Calculated properties

rev-vdW-DF2 gives KSnSe$_2$S [P$\bar{1}$, No. 2] a calculated band gap of 1.1 eV.
PBEsol+SOC predicts that Sc$_3$Pb [P6$_3$/mmc, No. 194] has a density of states within about 0.2 eV of the Fermi level of 1.960 states/eV per atom.
PET-MAD-S 1.6 (machine-learned potential) gives Sn$_2$ZrF$_8$ [C2/m, No. 12] (remark: doubtful: it includes the strain energy of another functional's geometry) a formation energy of -3.1 eV per atom.
PET-OMat-S+D3(BJ) (machine-learned potential) predicts that Ag$_3$WO$_3$F$_3$ [R3, No. 146] has a volume of 14 Å³ per atom.
PET-OMat-S (machine-learned potential) predicts that AgAlSe2 [P3m1] (-0.5% biaxial strain in the (0001) plane) has an energy relative to the unstrained cell of 0.379 meV/atom and a mean in-plane stress, positive in tension of -0.556 GPa.
DFT-PBEsol predicts that Rb$_2$ZrClI$_4$Br [I4mm, No. 107] has a highest zone-centre vibration of the computed cell of 315.2 cm⁻¹.
optB88-vdW predicts that CaBr$_2$Cl$_2$ [P$\bar{1}$, No. 2] has a volume of 29 Å³ per atom.
DFT-r2SCAN gives MgTaIrZn [F$\bar{4}$3m, No. 216] a volume of 16 Å³ per atom.
DFT-r2SCAN predicts that cubic perovskite BaNbO3 [Pm-3m] has a Poisson's ratio (Hill average) of 0.272, a longitudinal speed of sound in a polycrystal of 6.888 km/s, a transverse speed of sound in a polycrystal of 3.853 km/s and an elastic Debye temperature of 532.8 K.
DFT-r2SCAN gives orthorhombic magnesium silicon nitride a lattice constant a of 5.272 Å, a lattice constant b of 6.453 Å, a lattice constant c of 4.985 Å, a density of 3.149 g/cm³ and a mean distance to the nearest neighbour of 1.822 Å. In experiments on MgSiN2 (Pna21), a = 5.282, b = 6.459, c = 4.986 Å (293 K, powder XRD, on the paper's own axes) and the density is 3.12 g/cm³ (X-ray density, X-ray powder diffraction).
HISS predicts that ZrSn$_2$S$_3$Se$_3$ [R3, No. 146] has a calculated band gap of 1.4 eV.
DFT-PBEsol gives AlSbO$_3$ [R3m, No. 160] a lowest optical phonon at the zone centre (negative if imaginary) of 190.0 cm⁻¹.
optB86b-vdW+U gives BaV2PdO8 [P-3] (remark: doubtful) an electron effective mass of 3.30 electron masses.
PET-OMat-S (machine-learned potential) predicts that RbKS$_5$ [Cm, No. 8] has a bulk modulus of 7 GPa.
DFT-PBEsol predicts that BeHgS$_2$ [Pmc2$_1$, No. 26] (remark: doubtful) has a mean electronic relative permittivity of 7.463, a mean lattice thermal conductivity at 300 K of 4.106 W/(m K), a mean lattice thermal conductivity at 300 K with a single isotope of each element of 4.142 W/(m K) and a long-wavelength refractive index (mean over directions) of 2.732.
DFT-r2SCAN predicts that Ca4Cd4Si3Ge [I4mm] has a formation energy of -0.4 eV per atom.